Calculated properties

GGA-PBE predicts that Sr₂RhO₄ (I4/mmm) (pressure: 5 GPa) has a net spin moment of 0.1 Bohr magnetons per atom.
GLLB-SC predicts that SrSn₆N₈ (Imm2) (remark: doubtful) has an orientationally averaged effective hole mass (harmonic average) of 2.816 m_0.
MACE-MPA-0 (machine-learned potential) predicts that BiVO3 (R3m) (remark: without LO-TO splitting) has a top zone-centre optical mode of 538 1/cm.
PET-OMat-S (machine-learned potential) predicts that Hg₂STe (P3m1) (uniaxially strained by -1% along [0001]) has a frequency of the lowest Γ-point optical mode (negative values denote imaginary frequencies) of 17.06 1/cm.
PBE+D3(BJ) predicts that zinc blende GaSb (F4̄3m) (remark: doubtful: so small a gap may close between the k-points) has a calculated band gap Eg of 0.0 eV. Experiment gives it a band gap of 0.81 eV (zincblende, 4 K).
PW91 gives rock salt CsF (Fm3̄m) an incompressibility of 25 GPa. Measurements on it find a bulk modulus of 25 GPa.
r²SCAN gives LiLaHfTiO₆ (F4̄3m) a calculated minimum vertical band gap of 2.918 eV.
GGA-PBE predicts that V5CrRu10B4 (P4/m) has a net spin moment of 0.0 Bohr magnetons per atom.
revPBE predicts that Mn₆Cd₂CN (P4/mmm) has an electronic density of states near the Fermi level (within about 0.2 eV) of 0.559 states/eV per atom, an electron spin polarization in an energy window around EF of -35.95 % and a highest spin magnetic moment among all atomic sites of 3.190 μ_B.
rev-vdW-DF2 gives SbBN₂ (P6̄m2) an average volume per atom of 12 Å3/atom.
GGA-PBEsol predicts that a sheet of TiZrPTe2 (+4.8% uniaxial strain in its plane, at right angles to a shortest lattice vector) has an electronic density of states near the Fermi level (within about 0.2 eV) of 0.479 states/eV per atom, an elastic strain energy of 16.83 meV atom⁻¹ and a 2D uniaxial stress σ (positive in tension) of 4.960 N/m.
GGA-PBE gives InGa₃Al₂P₆ (Pm) a minimum distance from In to its nearest neighbors of 2.529 Å and a d_max from In to its first coordination shell of 2.557 Å.
GGA-PBE gives GaAlAsSb (R3m) (under biaxial strain of +1% in the (0001) plane) (remark: without LO-TO splitting) a top zone-centre optical mode of 309 1/cm.
r²SCAN gives C15 MgCu₂ (pressure: 5 GPa) an electronic density of states near the Fermi level (within about 0.2 eV) of 0.397 states/eV per atom.
rVV10 predicts that ottemannite Sn₂S₃ (remark: doubtful) has an electron effective mass m* of 0.54 m_0.
rVV10 predicts that Pt₂S₃Se (P3m1) (fixed Zr₂S₃Se cell) (remark: without LO-TO splitting) has a top zone-centre optical mode of 305 1/cm.